Simulation summary

In the lab, TaFe2 (P63/mmc) shows a formation enthalpy of -13.8 kcal/mol (298 K).
Q: What does DFT (PBEsol) give for TaFe2 in P63/mmc?
A: The formation energy is -0.25 eV per atom.

Task: estimate the harmonic phonons (r2SCAN+U, with PBEsol+U's Born charges) result for calcite-type VBO3.
Answer: lowest optical phonon at Γ (negative if imaginary) by r2SCAN+U 249 cm⁻¹, highest phonon at Γ without the LO shift by r2SCAN+U 1214 cm⁻¹, lowest phonon among the waves that double the cell (negative if imaginary) by r2SCAN+U 157 cm⁻¹, most imaginary phonon (negative, or 0 if there is none) by r2SCAN+U 0 cm⁻¹, top of the phonon spectrum by r2SCAN+U 1346 cm⁻¹ and mean phonon frequency by r2SCAN+U 557 cm⁻¹

Q: What does r2SCAN meta-GGA give for NbPt3Si in P4/nmm?
A: The magnetic moment is 0.00 μB per atom.

Q: What does r2SCAN+U give for CaVO2 in R-3m?
A: The density is 4.40 g/cm³ and the energy above competing phases is 26 meV/atom.

Task: estimate the r2SCAN meta-GGA result for Ti2RuSi in Cm.
Answer: volume 14.7 Å³ per atom

Q: What does r2SCAN+rVV10 give for WZn3As4 in P1?
A: The magnetic moment is 0.00 μB per atom.

In experiments on La2O2Se (P-3m1), the volume is 20.44 Å³/atom (diffraction).
Q: What does r2SCAN+rVV10 give for La2O2Se in P-3m1?
A: The volume is 20.6 Å³ per atom.

Task: estimate the r2SCAN+rVV10 result for YBiCoS5 in Pmc21.
Answer: formation energy -0.93 eV per atom

Task: estimate the r2SCAN+rVV10 result for Bi3GaSe6 in C2.
Answer: calculated band gap 1.14 eV

Task: estimate the r2SCAN meta-GGA result for NiIr2Cu in P4mm.
Answer: density 16.56 g/cm³, energy above competing phases 74 meV/atom, cohesive energy 5.64 eV/atom and states at Fermi level 0.92 per eV per atom

Q: What does r2SCAN meta-GGA give for CoVWN4 in P3m1?
A: The volume is 8.9 Å³ per atom.

Q: What does DFT (PBEsol) give for AcCoNi2 in R-3m?
A: The bulk modulus is 93 GPa.

Task: estimate the r2SCAN meta-GGA result for La2CoTiAsN3 in P4/nmm (remark: the magnetic order is undecided).
Answer: largest atomic moment 0.63 μB, magnetisation 0.05 T, size of the spin polarisation at Fermi level 35 % and lead of parallel spins over the best other order 0.0 meV per magnetic atom

Q: What does r2SCAN meta-GGA give for FeCoAl2 in P4/mmm?
A: The bulk modulus is 153 GPa.

Q: What does r2SCAN+rVV10 give for NiSnTe3 in Pnma?
A: The volume is 26.1 Å³ per atom.

Task: estimate the HSE06 hybrid DFT result for MoAgAsS in P3m1.
Answer: calculated band gap 0.56 eV

Task: estimate the AMSET (on r2SCAN's bands) result for Ba2OSe in Pmmn (light: 405, lifetime: 1, gap: HSE06, bands: semilocal).
Answer: mobility of electrons in the cell 20.1 cm²/(V s) and mobility of holes in the cell 5.7 cm²/(V s)

Q: What does r2SCAN meta-GGA give for GaAlO3 in R32?
A: The shear modulus is 129 GPa and the Young's modulus is 330 GPa.

Task: estimate the r2SCAN meta-GGA result for TiCu3Au2 in I4/mmm.
Answer: largest atomic moment 0.70 μB, magnetisation 0.00 T, size of the spin polarisation at Fermi level 0.00 % and lead of parallel spins over the best other order -12 meV per magnetic atom

Q: What does derived from the RPA on the volume (on r2SCAN's orbitals) give for Re3HSe4 in C2/m?
A: The density by the RPA is 8.94 g/cm³.

Q: What does r2SCAN+rVV10 give for AgAuS in P21/m?
A: The bulk modulus is 42 GPa.

Q: What does r2SCAN meta-GGA give for the (001) surface plane of FeCo3 in P4/mmm?
A: The surface energy is 2.75 J/m².

Task: estimate the r2SCAN+rVV10 result for Tl2SiTeO6 in P-31c.
Answer: volume 15.9 Å³ per atom

Task: estimate the r2SCAN+rVV10 result for Cu3AsP in P-3m1.
Answer: density 6.42 g/cm³, energy above competing phases 85 meV/atom, cohesive energy 3.79 eV/atom and states at Fermi level 0.25 per eV per atom